Task: estimate the MACE-MPA-0+D3(BJ) (machine-learned potential) result for monoclinic dicopper tin trisulfide (+0.5% [001] uniaxial strain).
Answer: V/N 19 A^3/atom
As measured, unstrained Cu2SnS3 (Cc) has a volume of 20.11 Å³/atom (diffraction).

Task: estimate the LAK result for Mn2CSb (P63/mmc) (same cell size and shape as Nb2CSb).
Answer: net magnetization 1.8 μ_B/atom

Task: estimate the GGA-PBEsol result for Ba3SiS4O (R3m) (remark: doubtful).
Answer: directionally averaged hole effective mass (harmonic mean) 1.031 m0

Q: What does PBEsol+DMFT give for ordered AlW0.5Mo0.5 (P4mm)?
A: The largest long-lived d-shell local moment in the paramagnetic state is 0.049 μB, the largest instantaneous d-shell magnetic moment is 1.713 μB and the mass enhancement m*/m is 1.038.

Task: estimate the PET-OMat-S (machine-learned potential) result for MgHg4Se2Te3 (R3m).
Answer: enthalpy of formation -0.3 eV/atom

Q: What does r²SCAN+D4 give for KAgO2 (C2/c) (under biaxial strain of +1.5% in the (001) plane, other dimensions fixed)?
A: The lowest ω_opt(Γ) (< 0 if imaginary) is 96.71 cm-1, the mean electronic dielectric constant ε_∞ is 3.739 and the zero-frequency electronic refractive index (directional average) is 1.934.

Task: estimate the PET-OMat-S (machine-learned potential) result for Ti3Mn (Immm) (remark: without LO-TO splitting).
Answer: highest-frequency Γ mode without LO–TO splitting 272 cm-1

Q: What does HSE06 hybrid DFT give for Li2In2S3Se (C2)?
A: The calculated density is 3.675 g/cm³, the average nearest-neighbour interatomic distance is 2.464 Å, the a is 12.71 Å, the cell parameter along the b axis is 5.748 Å, the c lattice constant is 5.807 Å and the conventional unit-cell parameter β is 116.9 degrees.

Task: estimate the OFR2 result for NbZn (P4/mmm).
Answer: DOS within ~0.2 eV of E_F 0.456 states/eV per atom and average band velocity magnitude at E_F 6.094 10⁵ m/s

Q: What does MS-PBEl give for Pt3Si2 (P-3m1)?
A: The V/N is 16 A^3/atom.

Task: estimate the r2SCAN meta-GGA result for ordered Sn0.375Si0.125Ge0.5 (Cm) (P = 1.5 GPa).
Answer: a 14.03 Å, cell parameter along the b axis 4.185 Å, c lattice constant 7.284 Å, calculated density 5.319 g/cm³, average nearest-neighbour interatomic distance 2.511 Å and shortest center-to-vertex distance in the Ge coordination polyhedron 2.453 Å

Task: estimate the optB86b-vdW result for In2AlP2Sb (Cm) (remark: doubtful: it includes the strain energy of another functional's geometry).
Answer: enthalpy of formation -0.2 eV/atom

Task: estimate the MACE-MPA-0 (machine-learned potential) result for In3GaB2As6 (P3m1).
Answer: polycrystalline shear modulus in the Voigt-Reuss-Hill approximation 24.67 GPa, polycrystalline Young's modulus (Hill) 65.71 GPa, single-crystal elastic constant C11 97.40 GPa, single-crystal elastic constant C12 48.61 GPa, single-crystal elastic constant C13 41.08 GPa and single-crystal elastic constant C33 133.2 GPa

Q: What does r²SCAN+D3(BJ) give for Hf3Se2 (I4/mmm) (+1% [110] uniaxial strain)?
A: The computed band gap is 0.0 eV.

Task: estimate the optB88-vdW result for Au2ZrAl (P4/mmm) (same cell size and shape as Au2AgAl) (remark: doubtful).
Answer: DOS within ~0.2 eV of E_F 0.638 states/eV per atom and average band velocity magnitude at E_F 5.445 10⁵ m/s

Task: estimate the HSE06 hybrid DFT result for alpha-lead monoxide (-3% [001] uniaxial strain).
Answer: computed band gap 1.9 eV
When unstrained PbO (α-PbO litharge, tetragonal, P4/nmm) is measured, the band gap is 1.92 eV.

Q: What does GGA-PBEsol give for SrB2PtO6 (R-3) (+2% isotropic strain within the (11-20) plane)?
A: The computed band gap is 2.2 eV.

Task: estimate the HISS result for Ti2Co3NiAl6 (I4mm) (P = 6 GPa).
Answer: computed band gap 0.0 eV

Task: estimate the RS-DDH result for VH4O2Cl2 (C2/m) (remark: not the ground state).
Answer: computed band gap 5.1 eV

Q: What does GGA-PBEsol give for ZrTaNb2N4 (P3m1)?
A: The enthalpy of formation is -1.4 eV/atom.

Task: estimate the GGA-PBEsol result for Mg2CdPt3Zn2 (Immm).
Answer: V/N 15 A^3/atom

Task: estimate the N12 result for MnNiO2 (Cmmm).
Answer: V/N 9 A^3/atom

Task: estimate the DFT-LDA result for MgZnGeSiP4 (I-4).
Answer: enthalpy of formation -0.3 eV/atom

Task: estimate the PBEsol+D3 result for ZnIn3AsS4 (P1).
Answer: directionally averaged hole effective mass (harmonic mean) 0.349 m0

Q: What does r²SCAN+rVV10 give for GeBi2SeTe3 (R3m) (+1.2% isotropic strain within the (11-20) plane)?
A: The a is 4.297 Å, the c lattice constant is 42.10 Å, the calculated density is 7.114 g/cm³, the average nearest-neighbour interatomic distance is 2.958 Å, the shortest center-to-vertex distance in the Ge coordination polyhedron is 2.827 Å and the distance from germanium to the furthest atom in its first coordination sphere is 3.259 Å.

Q: What does HSE06 hybrid DFT give for MgHfZn2 (Fm-3m) (remark: without LO-TO splitting)?
A: The highest-frequency Γ mode without LO–TO splitting is 250 cm-1.

Task: estimate the DFT-LDA result for Sr2TeI2 (P-3m1) (+2% biaxial strain in the (0001) plane).
Answer: lowest ω_opt(Γ) (< 0 if imaginary) 47.44 cm-1

Task: estimate the r2SCAN meta-GGA result for HfMoZn4 (F-43m).
Answer: DOS within ~0.2 eV of E_F 0.438 states/eV per atom, polarization-averaged intraband plasma energy 2.501 eV and directionally averaged resistivity–mean free path product 24.81 10⁻¹⁶ Ω m²

Task: estimate the B3LYP result for BaLuO6Cl (P312).
Answer: computed band gap 3.3 eV

Q: What does GGA-PBEsol give for PtPdAgAl (P4mm)?
A: The V/N is 15 A^3/atom.

Task: estimate the r2SCAN meta-GGA result for Mg2CdZnO4 (P-42m).
Answer: ε_s 7

Task: estimate the HSE06 hybrid DFT result for LaNbSi3 (P63/mmc).
Answer: computed band gap 0.0 eV